First-principles data

Formula; Symmetry; Method; Remark; Result; observed
Li5AlS4; Pmmn; r²SCAN; -; conduction-band effective mass 0.46 m₀; -
LaZnGa6; P4/mmm; r²SCAN; -; "nearest-neighbour Ga–Ga distance 2.44 Å; closest Zn–Ga contact distance 2.62 Å; closest La–Ga contact distance 3.35 Å"; -
LaCuO3; P2_1/c; r²SCAN; -; calculated E_gap 1.2 eV; -
Hf2Pd3CuAl2; P3m1; r²SCAN; -; "interband imaginary permittivity ε″ at 0.5 eV 36; interband imaginary permittivity ε″ at 0.75 eV 35; interband imaginary permittivity ε″ at 1 eV 28; interband imaginary permittivity ε″ at 1.25 eV 19; interband imaginary permittivity ε″ at 1.5 eV 12; interband imaginary permittivity ε″ at 2 eV 10"; -
C8H7Br2NO; P2_1/c; r²SCAN+rVV10 shifted to the HSE06 gap; -; "E_onset (direct absorption, α = 1/μm) 2.99 eV; calculated blueshift of the absorption onset from the bandgap 0.06 eV; E_onset (direct absorption, α = 10/μm) 3.22 eV; direct contribution to the absorption coefficient at 589 nm 0.00 per μm; ideal solar conversion efficiency of a 0.5 micron thick PV cell without phonon-assisted absorption 4.3 %"; -
C10H12N4O; P2/c; r²SCAN+rVV10; -; elastic modulus c46 0.5 GPa; -
ThPt4Ge12; Im-3; r²SCAN; metallic, and in good metals electrons carry most of the heat; "B/G ratio 3.82; P-wave velocity V_P 4.16 km s⁻¹; v_t 1.83 km s⁻¹; mean sound velocity v_m 2.07 km s⁻¹; θ_D 231 K; minimum lattice contribution to the thermal conductivity 0.61 W/(m·K)"; Debye temperature = 260 K (polycrystal, calorimetric, T^3 term of the normal-state heat capacity below 6 K)
La2Ag6Zn; P-3m1; r²SCAN; -; "Zn 3d orbital occupancy per atom 10; occupied Zn 3d band centre relative to E_F -7.28 eV"; -